Computed values

crystal & symmetry & system & theory & remark & result & measured \\
\hline
full-Heusler MnNi2Ge & - & - & PBE & - & average DOS within approximately ±0.2 eV of the Fermi level 0.672 states/eV per atom; ⟨vF⟩ 4.053 10⁵ m/s; degree of spin polarisation around EF -23.87 %; largest single-site spin moment (m_max) 3.356 μ_B & - \\
WNbS4 & P-6m2 & - & SCAN & - & average DOS within approximately ±0.2 eV of the Fermi level 0.413 states/eV per atom & - \\
BaYMn2O5 & P4/mmm & +1.2% axial strain in the [001] direction & BLYP & not the ground state & average DOS within approximately ±0.2 eV of the Fermi level 0.288 states/eV per atom; degree of spin polarisation around EF 16.00 %; largest single-site spin moment (m_max) 3.592 μ_B & unstrained BaYMn2O5 (P4/nmm): ordered moment 3.91 μB (for Mn, powder neutron diffraction) \\
MoSb2 & Pnnm & (001) biaxial strain, ε = +1.6% & SCAN & - & average DOS within approximately ±0.2 eV of the Fermi level 1.014 states/eV per atom & - \\
HfVNiSi2 & I-4m2 & - & LDA & - & average DOS within approximately ±0.2 eV of the Fermi level 0.968 states/eV per atom & - \\
NbWC2 & Pmm2 & - & r2SCAN & - & average DOS within approximately ±0.2 eV of the Fermi level 0.594 states/eV per atom; ⟨vF⟩ 3.758 10⁵ m/s & - \\
ordered Hg0.5Zn0.5S & R-3m & constrained to the CdZnS2 lattice & PBE & - & average DOS within approximately ±0.2 eV of the Fermi level 0.284 states/eV per atom; ⟨vF⟩ 4.211 10⁵ m/s & - \\
Sn3CuO4 & P4mm & - & LDA & - & average DOS within approximately ±0.2 eV of the Fermi level 0.347 states/eV per atom; largest single-site spin moment (m_max) 0.000 μ_B & - \\
WMo2 & P-3m1 & (0001) biaxial strain, ε = -1% & r2SCAN & - & average DOS within approximately ±0.2 eV of the Fermi level 0.495 states/eV per atom; ⟨vF⟩ 8.141 10⁵ m/s; mean in-plane stress σ∥ (positive = tensile) -4.797 GPa & - \\
SrScIr4 & F-43m & under biaxial strain of +4.5% in the (001) plane, other dimensions fixed & PBE & - & average DOS within approximately ±0.2 eV of the Fermi level 0.808 states/eV per atom & - \\
ReRu4Ir3 & P3m1 & -2% biaxial strain in the (11-20) plane & PBEsol & - & average DOS within approximately ±0.2 eV of the Fermi level 0.726 states/eV per atom; energy difference ΔE with respect to the unstrained lattice 27.33 meV/atom; mean in-plane stress σ∥ (positive = tensile) -16.12 GPa & - \\
CoAgCu4 & R-3m & - & PBEsol & - & average DOS within approximately ±0.2 eV of the Fermi level 0.953 states/eV per atom; degree of spin polarisation around EF -63.98 %; largest single-site spin moment (m_max) 1.467 μ_B & - \\